First-principles data

compound	space group	system	measured	method	remark	result
LaAuN	P4/nmm	-	-	HISS	-	minimum optical phonon frequency ω_min at the Γ point (imaginary modes negative) 66.23 cm⁻¹
InGa5AlAs7	R3m, no. 160	-	-	DFT-PBEsol	-	minimum optical phonon frequency ω_min at the Γ point (imaginary modes negative) 30.45 cm⁻¹
Pb2HfGeN4	Cm	on the lattice of Sn2HfGeN4	-	DFT (r2SCAN)	-	minimum optical phonon frequency ω_min at the Γ point (imaginary modes negative) 65.20 cm⁻¹
rhombohedral BTO	R3m, no. 160	-	BaTiO3 (P4mm): electronic permittivity = 5.4, refractive index = 2.365 (at 546 nm)	DFT-PBEsol	-	minimum optical phonon frequency ω_min at the Γ point (imaginary modes negative) 164.0 cm⁻¹; mean high-frequency relative permittivity 6.008; direction-averaged n(0) 2.451
Cd2HgS2Te	I-4m2, no. 119	-	-	DFT (LDA)	-	minimum optical phonon frequency ω_min at the Γ point (imaginary modes negative) 34.66 cm⁻¹
HfHgTe2	P3m1, no. 156	-	-	PET-OMat-S (machine-learned potential)	-	minimum optical phonon frequency ω_min at the Γ point (imaginary modes negative) 10.07 cm⁻¹
V3Zn6Al2Ga	C2/m	-1.5% biaxial strain in the (001) plane	-	PET-OMat-S (machine-learned potential)	-	minimum optical phonon frequency ω_min at the Γ point (imaginary modes negative) 114.0 cm⁻¹
tetragonal yttrium dicarbide	I4/mmm, no. 139	biaxial ε∥ = +1%, (001) plane	-	PET-OMat-S (machine-learned potential)	-	minimum optical phonon frequency ω_min at the Γ point (imaginary modes negative) 301.0 cm⁻¹
BaAg2Si2	I4/mmm, no. 139	biaxial ε∥ = -2%, (110) plane	-	PET-OMat-S (machine-learned potential)	-	minimum optical phonon frequency ω_min at the Γ point (imaginary modes negative) 68.50 cm⁻¹
KNN (KNaNb2O6)	R3m, no. 160	-	KNaNb2O6 (alloy, Amm2): electronic permittivity = 4.8 (99% dense, 295 K, oscillator fit to infrared reflectivity and THz spectra); Na0.5K0.5NbO3 (alloy, Amm2): refractive index = 2.23 (film, at 670 nm, along c, 298 K, approximate value, waveguide refractometry)	DFT-PBEsol	-	minimum optical phonon frequency ω_min at the Γ point (imaginary modes negative) -30.92 cm⁻¹; mean high-frequency relative permittivity 5.444; direction-averaged n(0) 2.333; optical birefringence (extraordinary minus ordinary) -0.089
PbBrI	R-3m	at 2 GPa	-	DFT (LDA)	-	minimum optical phonon frequency ω_min at the Γ point (imaginary modes negative) 26.17 cm⁻¹
Al5InAs6	P-31m, no. 162	uniaxially strained by -3% along [1-100]	-	DFT (r2SCAN)	-	minimum optical phonon frequency ω_min at the Γ point (imaginary modes negative) 52.78 cm⁻¹
silicon (Si)	Ia-3, no. 206	uniaxially strained by +2.4% along [111]	unstrained Si (Ia-3): thermal conductivity = 20 W/(m K) (polycrystal, 300 K, measured total)	DFT-PBEsol	metallic, and in good metals electrons carry most of the heat; the lattice part leaves out scattering by electrons, so may be too high	minimum optical phonon frequency ω_min at the Γ point (imaginary modes negative) 150.4 cm⁻¹; direction-averaged lattice contribution to the thermal conductivity at room temperature 14.43 W/m-K; in-plane (⊥ c) lattice thermal conductivity at room temperature 14.03 W/m-K; c-axis phonon thermal conductivity κph at room temperature 15.23 W/m-K; Tr(κL)/3 at room temperature with zero isotopic mass variance 14.68 W/m-K
CoIrGe2	Pmn21	+2% uniaxial strain along [010]	-	hybrid DFT (HSE06)	doubtful: it relaxed to a cell whose proportions differ from the given one's by over 8%	minimum optical phonon frequency ω_min at the Γ point (imaginary modes negative) 85.41 cm⁻¹
Ti3Pt2PdGa2Al	Amm2, no. 38	-	-	DFT-PBEsol	-	minimum optical phonon frequency ω_min at the Γ point (imaginary modes negative) 85.05 cm⁻¹
B2 CoFe	-	biaxial ε∥ = -3%, (111) plane	-	DFT (LDA)	-	minimum optical phonon frequency ω_min at the Γ point (imaginary modes negative) 239.2 cm⁻¹